Calculated properties

When NPdSr2Zn (P4/mmm) is calculated with hybrid DFT (HSE06), the atomic volume is 22 Å³/atom. When F4La3Te4Y (P2/m) is calculated with hybrid DFT (HSE06), the atomic volume is 27 Å³/atom. We ran hybrid DFT (HSE06) on HfNb3S6 (R-3) and found that its atomic volume is 21 Å³/atom. We ran r2SCAN+SOC on NbO4Sr2 (I4/mmm) (under uniaxial strain of -1% in the [110] direction) and found that its atomic volume is 15 Å³/atom. When Mg3NiO4 (Pm-3m) (under uniaxial strain of -1.5% in the [110] direction) is calculated with MACE-MPA-0+D3(BJ) (machine-learned potential), the atomic volume is 9 Å³/atom. When Au3GaAlSb5 (R3m) is calculated with hybrid DFT (HSE06), the atomic volume is 29 Å³/atom. When LaFeIrSi2 (I-4m2) is calculated with TM, the atomic volume is 17 Å³/atom. When BaCaMg (I4mm) (ε_biax = -1% in the (110) plane) is calculated with MS1, the atomic volume is 42 Å³/atom. When MgB2GeN4 (I-42m) (-2.4% uniaxial strain along [100]) is calculated with rev-vdW-DF2, the atomic volume is 9 Å³/atom. We ran BEEF-vdW on L12 GaPt3 and found that its atomic volume is 16 Å³/atom. As measured, GaPt3 (P4/mbm) has a volume of 14.76 Å³/atom (diffraction). We ran r2SCAN+rVV10 on Tl2O (P-3m1) and found that its atomic volume is 23 Å³/atom. When Tl2O (R-3m) is measured, the volume is 22.51 Å³/atom (diffraction). When La2PdSi3 (C2) is calculated with HSEsol, the atomic volume is 21 Å³/atom. When C2SiTi (P-4m2) (at p = 3 GPa) is calculated with DFT (r2SCAN), the atomic volume is 12 Å³/atom. We ran MACE-MPA-0+D3(BJ) (machine-learned potential) on PtS2 (R-3m) (ε_biax = -2.4% in the (0001) plane) and found that its atomic volume is 19 Å³/atom. In experiments on unstrained PtS2 (P-3m1), the volume is 18.26 Å³/atom (diffraction). We ran DFT (PBEsol) on SrZnO2 (R-3m) (at 6 GPa) and found that its atomic volume is 17 Å³/atom. In the lab, SrZnO2 (Pnma) at ambient pressure shows a volume of 13.90 Å³/atom (diffraction). When Ag2CdGeS2Se2 (C2) is calculated with DFT (r2SCAN), the atomic volume is 25 Å³/atom. We ran HSE06+D3 on GeMgO3 (P21/m) and found that its atomic volume is 12 Å³/atom. In experiments on GeMgO3 (C2/c), the volume is 10.88 Å³/atom (293 K, diffraction). When BaCaFeO5Sr (Imm2) (at p = 2 GPa) is calculated with DFT (PBEsol), the atomic volume is 13 Å³/atom. We ran DFT (LDA) on In3NaP2Te2 (P-4m2) and found that its atomic volume is 30 Å³/atom. When ZrSeH2 (R3m) is calculated with AM05, the atomic volume is 12 Å³/atom. We ran DFT (LDA) on CTa (Cmcm) and found that its atomic volume is 12 Å³/atom. Experimentally, CTa (Fm-3m) has a volume of 11.04 Å³/atom (diffraction). We ran hybrid DFT (HSE06) on BrCs2I5MnSr (I4mm) and found that its atomic volume is 45 Å³/atom. When HfAuAl (F-43m) is calculated with PET-OMAD-S (machine-learned potential), the atomic volume is 20 Å³/atom. When Cu2S3Si (Cmc21) is calculated with DFT (PBEsol), the atomic volume is 17 Å³/atom.